Calculated properties

When HfN (Fm-3m) is measured, the volume is 11.53 Å³/atom (diffraction).
Task: estimate the DFT (PBE) result for delta-hafnium mononitride.
Answer: cell volume per atom 11.6 Å³ per atom

Task: estimate the RPBE result for tetragonal TiNbO4 (I-4m2).
Answer: total magnetic moment per atom 0.11 μB/atom

Q: What does DFT (PBE) give for tetragonal Pb2TeS (P4/mmm)?
A: The cell volume per atom is 31.6 Å³ per atom.

When ZrSSe (alloy, P-3m1) is measured, the band gap is 1.32 eV (optical absorption).
Q: What does TPSS give for rhombohedral ZrSSe (R3m)?
A: The calculated E_g is 0.00 eV.

Q: What does DFT (PBEsol) give for orthorhombic platinum monogermanide?
A: The density of states within about 0.2 eV of the Fermi energy is 0.256 states/eV per atom.

Task: estimate the DFT (PBEsol) result for rhombohedral Ta4Nb3C7 (R-3m) (-1.5% biaxial strain in the (0001) plane).
Answer: lattice parameter a 3.095 Å, length of lattice vector c 54.49 Å, mass per unit volume 11.98 g/cm3, mean nearest-neighbour (NN) spacing 2.203 Å, shortest C–neighbor distance in the first coordination shell 2.197 Å and first-shell C bond distance (max.) 2.218 Å

Q: What does r2SCAN meta-GGA give for IrNiGeSi (Pmc21) (+3.6% uniaxial strain along [001]) (remark: doubtful)?
A: The strain energy is 11.10 meV per atom.

Q: What does PET-MAD-S 1.6 (machine-learned potential) give for δ′-dititanium nitride (-2.4% biaxial strain in the (001) plane, other dimensions held)?
A: The strain energy is 22.79 meV per atom and the average in-plane normal stress (+ tensile, − compressive) is -12.85 GPa.

Q: What does Buckingham (force field) give for titania-II (+1% uniaxial strain along [001], other dimensions held)?
A: The strain energy is 1.186 meV per atom and the uniaxial stress σ (positive in tension) is 3.752 GPa.

Task: estimate the DFT-LDA result for DyY (P-6m2).
Answer: ΔE_f 0.00 eV per atom

Q: What does RPBE give for Zn2SeTe (P3m1)?
A: The ΔE_f is -0.56 eV per atom.

Task: estimate the DFT-LDA result for monoclinic InGa3N4 (Cm) (+0.5% biaxial strain in the (100) plane).
Answer: m_h* (harmonic average over directions) 0.276 m0

Task: estimate the DFT (PBEsol) result for monoclinic Mg4CdPdAs4 (Pm).
Answer: ΔE_f -0.42 eV per atom

Task: estimate the HSE06@PBE result for trigonal Al2SeS (P3m1).
Answer: calculated E_g 1.98 eV

Q: What does PBE0@PBE give for tetragonal WMoO6 (P4mm) (at 3 GPa)?
A: The calculated E_g is 2.42 eV.

In experiments on unstrained BN (F-43m), the volume is 5.91 Å³/atom (diffraction).
Q: What does DFT-LDA give for BN (P-6m2) (+3% biaxial strain in the (0001) plane)?
A: The cell volume per atom is 9.1 Å³ per atom.